Computed values

Calculations on a 2D sheet of BiSbTe3 with GGA-PBEsol yield a cell parameter a of 4.289 angstrom, a length of lattice vector b of 7.434 angstrom, an average distance from each atom to its closest neighbor of 3.035 angstrom, a vertical height h between the lowest and highest atoms of 7.420 angstrom and a mean interatomic distance between bismuth and its 6 nearest neighbouring atoms of 3.128 angstrom.
Calculations on monoclinic AgAl5 [No. 12] with r²SCAN yield a cell parameter a of 14.72 angstrom, a length of lattice vector b of 2.895 angstrom and a lattice constant c of 4.794 angstrom.
With r²SCAN, we obtain for Ga_Ge (site 7 of 8) in monoclinic Ge2Si [No. 6] (1 out of 16) a cell parameter a of 5.584 angstrom, a length of lattice vector b of 3.947 angstrom, a lattice constant c of 11.87 angstrom, a mean dopant-site bond length (CN = 4) of 2.408 angstrom and a change in cell volume per atom of 0.247 %.
Calculations on rhombohedral ordered GaTe0.5Se0.5 [No. 166] with GGA-PBEsol yield a cell parameter a of 3.964 angstrom, a lattice constant c of 19.51 angstrom, a crystal density of 6.490 g cm⁻³, an average distance from each atom to its closest neighbor of 2.780 angstrom and a shortest interatomic contact of 2.751 angstrom.
Calculations on Al_Sn in zinc-blende Sn0.5Ge0.5 (12.5% Al substitution) with GGA-PBEsol yield a cell parameter a of 6.056 angstrom, a mean dopant-site bond length (CN = 4) of 2.502 angstrom and a change in cell volume per atom of -2.592 %.
Calculations on tetragonal RuAl2 [No. 139] with GGA-PBEsol yield a cell parameter a of 3.122 angstrom, a lattice constant c of 8.422 angstrom, a crystal density of 6.274 g cm⁻³, an average distance from each atom to its closest neighbor of 2.582 angstrom and a shortest interatomic contact of 2.582 angstrom. Experimentally, RuAl2 (Fddd) has a density of 6.206 g/cm³ (X-ray).
With GGA-PBE, we obtain for GaBi [P4/nmm] a cell parameter a of 4.688 angstrom, a lattice constant c of 5.012 angstrom, a crystal density of 8.401 g cm⁻³, an average distance from each atom to its closest neighbor of 2.977 angstrom and a mean interatomic distance between bismuth and its 4 nearest neighbouring atoms of 2.977 angstrom.
Calculations on diopside (CaMgSi2O6) [C2/c] with GGA-PBEsol yield a cell parameter a of 9.776 angstrom, a length of lattice vector b of 8.898 angstrom and a lattice constant c of 5.266 angstrom. Measurements on it find a = 9.743, b = 8.923, c = 5.251 Å (on the paper's own axes).
Calculations on Se_Te (site 2 of 3) in trigonal BiTe (bismuth monotelluride) [No. 164] (5.56% Se substitution) with PBE+D3(BJ) yield a cell parameter a of 4.407 angstrom, a lattice constant c of 23.63 angstrom, a mean dopant-site bond length (CN = 3) of 2.923 angstrom and a change in cell volume per atom of -1.092 %.
With GGA-PBEsol, we obtain for Cu_Pd in orthorhombic ScPdSb [No. 44] (biaxially strained by +0.75% in the ordered crystal's own (110) plane, 1 out of 8) a cell parameter a of 4.405 angstrom, a length of lattice vector b of 4.482 angstrom, a lattice constant c of 6.339 angstrom, a mean dopant-site bond length (CN = 8) of 2.713 angstrom and a change in cell volume per atom of -0.428 %.
Calculations on orthorhombic ordered In0.2Ga0.8As0.6Sb0.4 [No. 44] with GGA-PBE yield a cell parameter a of 4.254 angstrom, a length of lattice vector b of 4.269 angstrom, a lattice constant c of 30.14 angstrom, a crystal density of 5.231 g cm⁻³, an average distance from each atom to its closest neighbor of 2.574 angstrom and a shortest interatomic contact of 2.535 angstrom.
With PBE+D3(BJ), we obtain for Sb substituting for Se in TiSnS3Se [P3m1] (1 in 4) a cell parameter a of 3.555 angstrom, a lattice constant c of 11.87 angstrom, a mean dopant-site bond length (CN = 3) of 2.887 angstrom and a change in cell volume per atom of 1.349 %.
Calculations on N_O (site 6 of 6) in orthorhombic MgSnGeO5 [No. 38] (1 out of 30) with r²SCAN yield a cell parameter a of 10.02 angstrom, a length of lattice vector b of 3.802 angstrom, a lattice constant c of 10.01 angstrom, a mean dopant-site bond length (CN = 3) of 2.032 angstrom and a change in cell volume per atom of 0.954 %.
Calculations on Te_As in CuPt-ordered GaP0.5As0.5 (25% Te substitution) with GGA-PBE yield a cell parameter a of 4.033 angstrom, a lattice constant c of 19.89 angstrom, a mean dopant-site bond length (CN = 4) of 2.707 angstrom and a change in cell volume per atom of 4.888 %.
With PBE+D3(BJ), we obtain for trigonal ordered In0.5Ga0.5Se0.75Te0.25 [No. 156] (at a (0001) biaxial strain of -3%, indices referred to the ordered structure's axes) a cell parameter a of 3.849 angstrom and a lattice constant c of 16.80 angstrom.
With GGA-PBEsol, we obtain for rhombohedral GaAlO3 [No. 148] a cell parameter a of 4.886 angstrom, a lattice constant c of 13.26 angstrom, a crystal density of 5.258 g cm⁻³, an average distance from each atom to its closest neighbor of 1.884 angstrom and a mean interatomic distance between aluminum and its 6 nearest neighbouring atoms of 1.918 angstrom.
With GGA-PBEsol, we obtain for orthorhombic ScNbO4 (scandium niobate) [No. 65] a cell parameter a of 6.647 angstrom, a length of lattice vector b of 6.834 angstrom, a lattice constant c of 3.110 angstrom, a crystal density of 4.745 g cm⁻³, an average distance from each atom to its closest neighbor of 1.992 angstrom and a mean interatomic distance between niobium and its 6 nearest neighbouring atoms of 1.992 angstrom.
Calculations on Pb substituting for Ag in CoAgAl [P3m1] (1 in 9) with GGA-PBEsol yield a cell parameter a of 2.791 angstrom, a lattice constant c of 6.347 angstrom, a mean dopant-site bond length (CN = 12) of 2.914 angstrom and a change in cell volume per atom of 3.109 %.
Calculations on I_Se (next to 3 Sn) in trigonal ZrSn3Se8 [No. 164] (1 out of 24) with PBE+D3(BJ) yield a cell parameter a of 7.675 angstrom, a lattice constant c of 6.106 angstrom, a mean dopant-site bond length (CN = 3) of 3.039 angstrom and a change in cell volume per atom of 2.818 %.
Calculations on 1T-TiSe2 [P-3m1] with r2SCAN+D3(BJ) yield a cell parameter a of 3.536 angstrom and a lattice constant c of 6.040 angstrom. In the lab, TiSe2 (P-3m1) shows a = 3.535 Å (CdI2 type).
Calculations on Mn_Mo (site 2 of 2) in hexagonal Mo3CrN4 [No. 187] (1 out of 12) with GGA-PBE yield a cell parameter a of 2.812 angstrom, a lattice constant c of 11.14 angstrom and a mean dopant-site bond length (CN = 6) of 2.188 angstrom.
With rVV10, we obtain for orthorhombic CrO3 (chromium(VI) oxide) [No. 40] ((001) biaxial strain, ε∥ = -1.2%) a cell parameter a of 5.680 angstrom, a length of lattice vector b of 8.377 angstrom and a lattice constant c of 4.763 angstrom. As measured, CrO3 (Ama2) has a = 5.743, b = 8.557, c = 4.789 Å (diffraction, on the paper's own axes).
With GGA-PBEsol, we obtain for Au_Ni (site 1 of 2) in rhombohedral ordered NiHf0.5Ti0.5O3 [No. 146] (1 out of 8) a cell parameter a of 5.161 angstrom, a lattice constant c of 13.72 angstrom, a mean dopant-site bond length (CN = 6) of 2.246 angstrom and a change in cell volume per atom of 2.246 %.
With GGA-PBEsol, we obtain for trigonal Al3SbAs2 [No. 156] a cell parameter a of 4.126 angstrom and a lattice constant c of 10.13 angstrom.